Calculated properties

## 2H-GaSb
PET-MAD-S 1.6 (machine-learned potential) results
energy of formation: -0.22 eV/atom
observed: GaSb (F-43m): formation enthalpy = -41.9 kJ/mol

## α-NiS [P63/mmc]
r2SCAN results
lattice constant a: 3.413 Å
lattice constant c: 5.215 Å
density: 5.730 g/cm³
mean distance to the nearest neighbour: 2.363 Å
shortest distance between two atoms: 2.363 Å
observed: a = 9.62 Å (β, hexagonal), density = 5.5 g/cm³ (NiAs type)

## TaNbSb2 [Imm2], (010) surface, 7.4 Å film
PET-OMAD-S (machine-learned potential) results
surface energy: 1.80 J/m2

## PbSnSTe [R3m]
PBE results
energy of formation: -0.40 eV/atom

## Ni2GaSb [Pmn2_1], (100) slab, 5.5 Å thin film
PBE results
density of states within about 0.2 eV of the Fermi level: 0.655 states/eV per atom

## Mg3Cd, (0001) film, about 10 Å thick, with Au for the outermost Cd
PBE results
mean distance to the nearest neighbour: 2.971 Å
height between the outermost atoms: 7.691 Å
distance from a replaced site to the nearest atom of the rest of the film: 2.824 Å

## GeSSe, neutral antisite S on the Se sublattice in a sheet, 36-atom host supercell
PBE results
remark: doubtful
ionization energy: 6.12 eV

## TiSnS2Se2 [P2/m], sheet, 2 layers
LDA results
cleavage energy: 0.24 J/m2

## Mg3Li2Au [P-3m1]
PBEsol results
volume: 17.9 Å³/atom

## ZrBr4 [P2/c]
PBE+D3(BJ) results
energy of formation: -1.64 eV/atom
observed: ZrBr4 (cubic, Pa-3): formation enthalpy = -760.7 kJ/mol, or -1.577 eV/atom (298 K)

## Ca4In2N [I4_1/amd], neutral N vacancy, 28-atom host supercell
PBEsol results
density of states within about 0.4 eV of the Fermi level: 0.352 states/eV per atom

## CrMnTe2 [P-3m1], (11-20) slab, 8.4 Å thin film
LDA results
remark: doubtful: it includes the strain energy of another functional's geometry
surface energy: 0.75 J/m2

## ordered GaAs0.5P0.5 [P-4m2], neutral antisite P on the As sublattice, 32-atom host supercell
HSE06@PBE results
calculated widest gap near the Fermi level: 1.609 eV
calculated gap between filled and empty levels: 1.609 eV
observed: undoped GaAs0.5P0.5 (alloy, F-43m): band gap = 2.0 eV (300 K)

## PtAsF [P3m1], sheet, 2 layers
r2SCAN+rVV10 results
remark: doubtful
electron affinity: 4.33 eV

## In7As4Sb3 [P1], Ga on the In site (site 2 of 4), 1/14 substitution
r2SCAN results
lattice constant a: 6.276 Å
lattice constant b: 7.666 Å
lattice constant c: 9.921 Å
mean distance from the doped site to its 4 nearest neighbours: 2.551 Å
change in volume per atom: -1.563 %

## ordered Cd0.5Zn1.5SnO4 [Imm2], neutral O vacancy (next to 1 Cd, 1 Sn and 2 Zn), relative to the pure elements, supercell of 28 atoms
SevenNet-l3i5+D3(BJ) (machine-learned potential) results
defect formation energy: 3.56 eV